Computed values

With DFT (PBE), we obtain for tetragonal BaSrF4(100) surface [P4/nmm] (thickness t = 8.4 Å) an electron affinity (EA) of 0.8 eV.

With optB88-vdW, we obtain for HfZr3N4 [Cmmm] a volume of 12 A^3/atom.

Experimentally, Co2Si (Pnma) has a volume of 10.89 Å³/atom (diffraction). With MACE-MPA-0 (machine-learned potential), we obtain for α-Co2Si a volume of 11 A^3/atom.

With r2SCAN+D3(BJ), we obtain for a nanosheet of tetragonal VMoO5 [P4/n] (number of layers: 2) an energy of cleavage of 0.7 J m⁻².

Calculations on the (11-20) surface of KO3Br [R3m] (8.9 Å film) with HSEsol yield a theoretical Eg (direct) of 5.741 eV.

With RPBE, we obtain for tetragonal Mg3ZnS4(110) surface [P4/mmm] (thickness t = 7.6 Å) an IP of 4.9 eV.

Calculations on monoclinic Mg2HgZnSe4 [Cm] with DFT (PBEsol) yield a cell length a of 15.44 Å, a b of 4.184 Å, a lattice constant c of 7.217 Å, a calculated density of 5.062 g/cm^3, a mean nearest-neighbour distance of 2.519 Å and a conventional-cell β of 117.5 degrees.

With DFT (PBEsol), we obtain for neutral Pt on the Bi site (site 3 of 3) in rhombohedral Pt4Bi7Sb [R3] (24-atom supercell, referenced to the pure elements) a formation enthalpy of 1.7 eV.

With PBE+D3(BJ), we obtain for trigonal CdHgBe2S4(11-20) surface [P3m1] (thickness t = 7.5 Å) (remark: doubtful: it includes the strain energy of another functional's geometry) a γ_surf of 0.4 J m⁻².

With r2SCAN meta-GGA, we obtain for tetragonal Li3In(100) surface [I4/mmm] (thickness t = 4.2 Å) a work function φ of 3.1 eV.

With r2SCAN meta-GGA, we obtain for inverse spinel MgGa2O4 [Imma] a cell length a of 5.815 Å, a b of 5.898 Å and a lattice constant c of 8.241 Å.

Calculations on trigonal AlBN2 [P3m1] with vdW-DF-cx (remark: doubtful: it includes the strain energy of another functional's geometry) yield an E_f of -1.3 eV per atom.

Calculations on CrMoCN [P3m1] with vdW-DF-cx (remark: doubtful) yield a theoretical band gap Eg of 0.0 eV.

Calculations on Cd substituting for Al (next to 6 Al, 2 Cu and 3 Ni) in trigonal NiCuAl3 [P3m1] (site fraction 1/18) with DFT (PBE) yield a substitution energy of 0.9 eV.

With DFT (PBEsol), we obtain for a neutral O-site vacancy (site 2 of 8) in monoclinic HfZrTi2O8 [Cm] (supercell size: 36 atoms) a mean outward displacement of first-shell atoms from the defect site of 0.015 Å and a maximum host-atom displacement Δr_max of 0.150 Å.

Calculations on monoclinic Au2InSb(010) surface [P21/m] (thickness t = 8.6 Å) with PET-MAD-S 1.6 (machine-learned potential) yield a γ_surf of 0.3 J m⁻².